HSE run on Rh5CoAl6 (Cmmm) finished: formation energy = -1.20 eV atom⁻¹
v2-sregTM run on Cu3Sn (No. 194) finished: calculated bandgap energy = 0.00 eV [measured: Cu3Sn (Cmcm): band gap 0 eV (metallic, no gap)]
DFT-LDA run on orthorhombic AgCNS finished: hole conductivity effective mass (directional harmonic mean) = 0.925 m_e
PET-OMat-S (machine-learned potential) run on WNi (No. 51) (remark: without LO-TO splitting) finished: highest-frequency Γ mode without LO–TO splitting = 244 cm⁻¹
SG4 run on YScTe (No. 129) (remark: without LO-TO splitting) finished: highest-frequency Γ mode without LO–TO splitting = 275 cm⁻¹
HSEsol+SOC run on AuCuGaAl (No. 216) finished: DOS within ~0.2 eV of E_F = 0.352 states/eV per atom, ⟨v_F⟩ = 8.542 10⁵ m/s
GGA-PBEsol run on VRuCoCd (No. 99) finished: compression modulus = 188 GPa
r²SCAN run on Nb8V (No. 139) finished: DOS within ~0.2 eV of E_F = 1.398 states/eV per atom
GGA-PBEsol run on Sr2ZrPbO6 (C2/m) finished: m_e* = 0.38 m_e
r²SCAN+rVV10 run on Ba2SBr2 (No. 166) finished: formation energy = -2.54 eV atom⁻¹
r²SCAN run on orthorhombic OsB2 finished: DOS within ~0.2 eV of E_F = 0.185 states/eV per atom
DFT-LDA run on MgMnCu4Zn2 (No. 123), +3% biaxial strain in the (100) plane finished: DOS within ~0.4 eV of E_F = 0.375 states/eV per atom, maximum local spin moment = 3.600 μ_B